First-principles data

[EAM (force field)] orthorhombic Fe5PdNi6 [Cmmm], uniaxial [100] strain of -1.5%: volume = 12 Å³ per atom
[DFT-r2SCAN] orthorhombic SrHgGeSe4 [Ama2], under an applied pressure of 2 GPa: volume = 27 Å³ per atom [experiment: SrHgGeSe4 (Ama2) at ambient pressure: volume = 27.61 Å³/atom (293 K, diffraction)]
[bond-order (force field)] wurtzite GaAs [P6_3mc]: volume = 23 Å³ per atom [experiment: GaAs (F-43m): volume = 22.59 Å³/atom (diffraction)]
[PET-OMAD-S (machine-learned potential)] rhombohedral ZnInF6 [R-3], uniaxial [0001] strain of -1.2%: volume = 14 Å³ per atom
[DFT-HSE06] monoclinic MgCdGe2As4 [C2], C2 configuration: volume = 25 Å³ per atom
[MS-PBEl] tetragonal Au2Ag3 [I4/mmm]: volume = 17 Å³ per atom
[BEEF-vdW] tetragonal MgZrN2 [I4_1/amd]: volume = 12 Å³ per atom
[DFT-r2SCAN] monoclinic Sn3Sb2Se3Te3 [C2/m]: volume = 30 Å³ per atom
[DFT-PBEsol] tetragonal ZrWCoSi2 [I-4m2], (001)-plane biaxial strain: -1.5%: volume = 15 Å³ per atom
[DFT-r2SCAN] triclinic GaB4As3PSb [P1]: volume = 16 Å³ per atom
[MS1] tetragonal Ba2TiGeO6 [P4/mmm]: volume = 13 Å³ per atom
[DFT-r2SCAN] MnCo2Sn [Fm-3m], +2% uniaxial strain along [110]: volume = 13 Å³ per atom [experiment: unstrained MnCo2Sn (Fm-3m): volume = 13.57 Å³/atom (diffraction)]
[HISS] Mn2Pd3Au3 [Pmmm]: volume = 16 Å³ per atom
[DFT (LDA)] tetragonal In2AlSb3 [I4/mmm]: volume = 26 Å³ per atom
[r2SCAN+D3(BJ)] rhombohedral C5N4 [R3c]: volume = 14 Å³ per atom
[DFT-r2SCAN] orthorhombic PtSbSe [Pmn2_1]: volume = 23 Å³ per atom